Within r2SCAN+rVV10, Ba2 Cd1 Te3 (Pnma, no. 62) is found to have a cell volume per atom of 37 Å³ per atom. When Ba2 Cd1 Te3 (Pnma) is measured, the volume is 37.20 Å³/atom (293 K, diffraction).

Within DFT (r2SCAN), Al2 Sc1 (Cmmm, no. 65) (non-spin-polarized) is found to have a cell volume per atom of 18 Å³ per atom.

Cs2 P2 Si1 (Ibam, no. 72) was studied in r2SCAN+rVV10, where its cell volume per atom equals 32 Å³ per atom. Experiment gives it a volume of 32.66 Å³/atom (diffraction).

F2 O12 Sr3 Ta4 (R-3m, no. 166) was studied in DFT (r2SCAN), where its cell volume per atom equals 14 Å³ per atom.

Al2 P2 S1 Zn1 (Pmn2$_1$, no. 31) was studied in DFT (r2SCAN), where its cell volume per atom equals 20 Å³ per atom.

B5 Cs1 F20 Mg2 (C2/m, no. 12) was studied in DFT (r2SCAN), where its cell volume per atom equals 13 Å³ per atom.

Be1 O6 V2 (P-1, no. 2) was studied in r2SCAN+U, where its cell volume per atom equals 15 Å³ per atom.

Cs1 Pd1 Se1 (P2$_1$/c, no. 14) was studied in r2SCANh, where its cell volume per atom equals 31 Å³ per atom.

Within DFT (r2SCAN), Ni2PtSi6 (Immm) is found to have a cell volume per atom of 14 Å³ per atom.

Bi2 S1 Te2 (R-3m, no. 166) was studied in HSE06+D3, where its cell volume per atom equals 30 Å³ per atom. In the lab, it shows a volume of 32.29 Å³/atom (diffraction).

Within hybrid DFT (HSE06), Cl2 O6 Tb4 (R-3m, no. 166) is found to have a cell volume per atom of 18 Å³ per atom.

ordered Mg$_{0.2}$Zn$_{0.8}$O (Cmc2$_1$, no. 36) was studied in hybrid DFT (HSE06), where its cell volume per atom equals 12 Å³ per atom.

Within DFT (r2SCAN), SiN (Cmc21) is found to have a cell volume per atom of 13 Å³ per atom.

Within DFT (r2SCAN), Hf1 O15 Pb5 Si4 (P1, no. 1) is found to have a cell volume per atom of 16 Å³ per atom.

Be3 Mg1 Se4 (Pm, no. 6) was studied in r2SCAN+rVV10, where its cell volume per atom equals 19 Å³ per atom.

TlPaO3 (Pm-3m) was studied in DFT (r2SCAN), where its cell volume per atom equals 17 Å³ per atom.